Calculated properties

- krypton (Kr) [Fm3̄m], +3% biaxial strain in the (111) plane: DD-RSH-CAM computed direct gap Eg,dir 12.59 eV; vs expt.: unstrained Kr (solid, Fm-3m): band gap = 11.6 eV (single crystal)
- Zr₃TiO₈ [P4̄3m], at 7.5 GPa: LDA computed direct gap Eg,dir 3.491 eV
- C₂F₃N [Cmc2₁], at 3 GPa: evGW0@r²SCAN computed direct gap Eg,dir 12.43 eV
- Cu₂SO₃ [P2₁/c], +0.8% biaxial strain in the (010) plane: GGA-PBEsol computed direct gap Eg,dir 1.726 eV
- zinc molybdate (ZnMoO₄) [I4₁/a]: LAK computed direct gap Eg,dir 2.340 eV; vs expt.: ZnMoO4 (wolframite, P2/c): band gap = 3.22 eV
- cesium calcium iodide (CsCaI₃) [Cmcm]: GW (G0W0 from r²SCAN) computed direct gap Eg,dir 6.208 eV
- TiSHCl [R3m]: HSE06+D3 computed direct gap Eg,dir 2.341 eV, directionally averaged hole effective mass (harmonic mean) 0.928 m₀
- tantala (Ta₂O₅) [C2/m], -1.2% uniaxial strain along [100]: HSE computed direct gap Eg,dir 4.736 eV; vs expt.: unstrained Ta2O5 (Amm2): band gap = 4.0 eV (powder, diffuse reflectance)
- Ag3GeF7 [R3m], on the lattice of Ag3TiF7: r²SCANh computed direct gap Eg,dir 2.273 eV, median energy of optical transitions 11.15 eV
- C4H4N8 [P21/c], at 0.5 GPa: r²SCAN+D3(BJ) computed direct gap Eg,dir 2.550 eV
- P₈S₉ [R3̄m]: HSE06+D3(BJ) computed direct gap Eg,dir 0.689 eV
- beta-TaNO [P21/c], +2.25% shear strain between [001] and [010]: r²SCAN0 computed direct gap Eg,dir 4.375 eV; vs expt.: unstrained TaNO (P21/c): smallest direct gap = 2.67 eV (powder, optical)
- CaInGaTe₄ [I4̄]: DD-r²SCANH computed direct gap Eg,dir 1.506 eV
- sodium antimonate (NaSbO₃) [Cmcm], +1% uniaxial strain along [010]: optB88-vdW computed direct gap Eg,dir 1.044 eV; vs expt.: unstrained NaSbO3 (ilmenite, R-3): band gap = 3.6 eV
- BaZrS4 [C2/c]: AM05 computed direct gap Eg,dir 1.955 eV
- ScSbTe₃ [Cmc2₁]: LDA computed direct gap Eg,dir 0.760 eV